Within LDA, tetragonal BaTiO3 (P4mm) (+1.5% biaxial strain in the (100) plane) is found to have a V/N of 12.5 A^3/atom. In the lab, unstrained BaTiO3 (P4mm) shows a volume of 12.86 Å³/atom (diffraction).

Na3AgS2 (Ibam) was studied in RPBE, where its V/N equals 25.2 A^3/atom. In experiments on it, the volume is 23.06 Å³/atom (diffraction).

Within MACE-MPA-0 (machine-learned potential), AgSn3 (P-6m2) is found to have a V/N of 25.3 A^3/atom.

Hg8S5Se3 (P3m1) ([0001] axis strained uniaxially by -0.8%) was studied in Stillinger-Weber (force field), where its V/N equals 26.1 A^3/atom.

Within GGA-PBEsol, Mo2Ti2Si3Ge (Pm) (+1% (001) biaxial strain) is found to have a V/N of 15.0 A^3/atom.

Hf2Ta3V2C7 (R3m) was studied in MACE-MPA-0 (machine-learned potential), where its V/N equals 10.9 A^3/atom.

AlGaN2 (P3m1) was studied in GGA-PBE, where its V/N equals 11.2 A^3/atom.

Within GGA-PBE, FeBC (P63mc) (-0.5% (11-20) biaxial strain) is found to have a V/N of 7.9 A^3/atom.

Within GGA-PBEsol, corundum V2O3 (R-3c) (+0.75% biaxial strain in the (0001) plane) is found to have a V/N of 9.5 A^3/atom. In the lab, unstrained V2O3 (R-3c) shows a volume of 9.88 Å³/atom (diffraction).

Within GGA-PBE, Al2InN3 (P-3m1) (+1% biaxial strain in the (0001) plane) is found to have a V/N of 10.1 A^3/atom.

Ta2Mo (Fmmm) was studied in GGA-PBEsol, where its V/N equals 16.8 A^3/atom.

Ta3Nb3Ge2 (R32) was studied in GGA-PBEsol, where its V/N equals 16.7 A^3/atom.

Within PET-OMAD-S (machine-learned potential), Ge2InSb3Te4Se4 (Cm) is found to have a V/N of 28.0 A^3/atom.

Within PET-OMat-S (machine-learned potential), CuMnSb (I-4m2) (-4.5% uniaxial strain along [100]) is found to have a V/N of 18.7 A^3/atom.

Within r²SCAN, Si4CSn3 (Pm) ([010] axis strained uniaxially by +2%) is found to have a V/N of 22.2 A^3/atom.

Mn (Fm-3m) was studied in LAK, where its V/N equals 10.9 A^3/atom. When Mn (I-43m) is measured, the volume is 12.21 Å³/atom (298 K, diffraction).

Within SevenNet-l3i5 (machine-learned potential), Ba2ZrTiO6 (Amm2) is found to have a V/N of 14.3 A^3/atom.

Ca2SbH (P-6m2) (at a pressure of 6 GPa) was studied in r²SCAN, where its V/N equals 29.4 A^3/atom.

ThB6 (Pm-3m) (+1.6% (001) biaxial strain) was studied in GGA-PBEsol, where its V/N equals 10.0 A^3/atom. In the lab, unstrained ThB6 (Pm-3m) shows a volume of 9.94 Å³/atom (diffraction).

Within AM05, MnN (Fm-3m) is found to have a V/N of 8.3 A^3/atom.

Within PBE+D3, Na3RbF4 (Imma) (Imma configuration, 50% heteroatomic pairs) is found to have a V/N of 16.5 A^3/atom.

Within PET-OMat-S (machine-learned potential), CsCr2O6 (Fd-3m) is found to have a V/N of 13.6 A^3/atom.

orthorhombic BiF3 was studied in SevenNet-0+D3(BJ) (machine-learned potential), where its V/N equals 13.4 A^3/atom. Measurements on BiF3 (Fm-3m) find a volume of 12.10 Å³/atom (295 K, diffraction).

Within GFN1-xTB (tight binding), bcc Sn (Im-3m) is found to have a V/N of 19.6 A^3/atom. Experimentally, Sn (I41/amd) has a volume of 27.05 Å³/atom (diffraction).

Within GGA-PBEsol, TiSi2O6 (C2) is found to have a V/N of 14.8 A^3/atom.

TiAg3 (Pm-3m) was studied in SevenNet-0 (machine-learned potential), where its V/N equals 17.6 A^3/atom.

Within GGA-PBEsol, TaNbO5 (I4mm) is found to have a V/N of 18.8 A^3/atom.

Within r²SCAN, PbZnSnSe4 (I-4) is found to have a V/N of 31.5 A^3/atom.

InGaSSe (P-6m2) ([0001] axis strained uniaxially by -3%) was studied in LDA, where its V/N equals 23.6 A^3/atom.

GeCdSeTe (P-6m2) was studied in rev-vdW-DF2, where its V/N equals 31.7 A^3/atom.

Within EAM (force field), dhcp Co (P63/mmc) is found to have a V/N of 11.2 A^3/atom. In experiments on Co (Fm-3m), the volume is 11.17 Å³/atom (diffraction).

Within rev-vdW-DF2, CrSSe (P3m1) (-1.5% (0001) biaxial strain) is found to have a V/N of 18.1 A^3/atom.